DFT results

crystal	space group	system	observed	method	remark	result
Ag3GaP2O8	C2/m, No. 12	-	-	MGGAC	-	mean electron mass 0.52 electron masses
AcZn2VN4	I-42m, No. 121	under uniaxial strain of -2% in the [001] direction	-	DFT (PBEsol)	-	lowest optical phonon at the zone centre (negative if imaginary) 133.6 cm⁻¹; mean electronic relative permittivity 9.466; long-wavelength refractive index (mean over directions) 3.077
YPd6Zn	P4/mmm, No. 123	-	-	r²SCAN+rVV10	doubtful: it includes the strain energy of another functional's geometry	energy of formation -0.59 eV per atom
ZrNbSe4	P2/m	-	-	PBEsol+DMFT	-	largest lasting moment of a d shell in the paramagnet 0.213 μB; largest instantaneous moment of a d shell 1.706 μB; mass enhancement of the quasiparticles 1.113
ordered In0.5Al0.5P	P-4m2, No. 115	biaxially strained by +2% in the (001) plane	-	DFT (PBEsol)	without LO-TO splitting	top optical phonon 401 cm⁻¹
Pb3SnS2Se2	Cmmm, No. 65	pressure: 4 GPa	-	optPBE-vdW	-	volume 26.5 Å³ per atom
CaCdZn2S4	Amm2	-1.5% uniaxial strain along [100]	-	DFT (r2SCAN)	without LO-TO splitting	top optical phonon 327 cm⁻¹
Au2AgZn	Fm-3m, No. 225	pressure: 16 GPa	-	DFT (PBEsol)	without LO-TO splitting	top optical phonon 198 cm⁻¹
Nb2CoIr3	C2/m, No. 12	-	-	DFT (r2SCAN)	doubtful	highest zone-centre vibration of the computed cell 345.0 cm⁻¹
BeCd4SeTe4	R3m	-	-	PBEsol+D3(BJ)	doubtful: it includes the strain energy of another functional's geometry	energy of formation -0.25 eV per atom
Ag3Mg2BiO6	C2/m	-	-	MACE-MPA-0 (machine-learned potential)	-	volume 14.2 Å³ per atom
NbWAl	Imma, No. 74	-	-	OFR2	-	density of states within about 0.2 eV of the Fermi level 0.641 states/eV per atom
MgBeZn4Se2Te4	Cm, No. 8	-	-	r²SCAN+D3(BJ)+SOC	-	calculated band gap 1.97 eV
Pd5In	P2/m, No. 10	-	-	hybrid DFT (HSE06)	-	calculated band gap 0.00 eV
CuAu-I-type PtMn	-	biaxially strained by +2.25% in the (110) plane	unstrained PtMn (tetragonal, P4/mmm): ordered moment = 4.3 μB (for Mn, 290 K)	optB88-vdW	-	density of states within about 0.4 eV of the Fermi level 0.586 states/eV per atom; largest spin moment on one atom 3.581 μB; energy relative to the unstrained cell 11.27 meV/atom; mean in-plane stress, positive in tension 5.293 GPa
Ge2TiF8	C2/m	-	-	rVV10	-	mean distance from the Ge site to its 5 nearest neighbours 2.197 Å
ordered KLiSe0.5Te0.5	P4mm, No. 99	under uniaxial strain of +2.4% in the [110] direction	-	DFT (LDA)	-	static permittivity 8.6
CsBeP	P4/nmm	-	-	PET-OMat-S+D3(BJ) (machine-learned potential)	-	elastic constant C44 18.52 GPa; Poisson's ratio (Hill average) 0.179; longitudinal speed of sound in a polycrystal 3.519 km/s; transverse speed of sound in a polycrystal 2.200 km/s; elastic Debye temperature 252.8 K
YCuSnS3	Ama2, No. 40	-	-	CAM-B3LYP	-	calculated band gap 4.85 eV
ordered Cd0.25Hg0.25Zn0.5Te	P3m1, No. 156	-	-	PET-OMAD-S+D3(BJ) (machine-learned potential)	-	energy of formation -0.21 eV per atom
PdCu3	R-3m, No. 166	-	PdCu3 (P4/mmm): volume = 12.50 Å³/atom (diffraction)	mBEEF	-	volume 12.3 Å³ per atom
MgTiZnPt	F-43m	-	-	HISS	-	calculated band gap 0.00 eV
TaNb2W2Mo	Cmmm, No. 65	-	-	hybrid DFT (HSE06)	-	density of states within about 0.2 eV of the Fermi level 0.631 states/eV per atom
ordered PbS0.2Se0.4Te0.4	R-3m, No. 166	-	-	DFT (PBEsol)	-	calculated smallest direct gap 0.367 eV
ordered Sn0.625Si0.375	P-43m, No. 215	-	-	PET-OMat-S (machine-learned potential)	-	lowest optical phonon at the zone centre (negative if imaginary) 52.78 cm⁻¹
ordered Sc0.5Al0.5N	P2/m, No. 10	-	-	DFT (PBEsol)	without LO-TO splitting	top optical phonon 750 cm⁻¹
BaAg2SiSTe3	Cm, No. 8	-	-	DFT (r2SCAN)	-	hole mass (harmonic mean over directions) 0.468 m_e
half-Heusler TiPtGe	F-43m	+1.5% uniaxial strain along [110]	-	evGW@r²SCAN	-	calculated smallest direct gap 2.342 eV
Sr3Co2O6	I4/mmm, No. 139	-	-	DFT (PBEsol)	-	energy of formation -2.05 eV per atom
Li2YScSe4	P2/m, No. 10	-	-	DFT (r2SCAN)	-	energy of formation -1.90 eV per atom
LaSb2O4I	P4/mmm, No. 123	-	-	MACE-MPA-0 (machine-learned potential)	-	shear modulus (Hill average) 26.03 GPa; Young's modulus (Hill average) 70.10 GPa; elastic constant C11 136.4 GPa; elastic constant C12 82.94 GPa; elastic constant C13 46.99 GPa; elastic constant C33 89.91 GPa
TiMoZnAl	Pmmm, No. 47	keeping the TiMoAuAl lattice	-	optB88-vdW	-	density of states within about 0.2 eV of the Fermi level 0.552 states/eV per atom; mean Fermi velocity 4.086 10⁵ m/s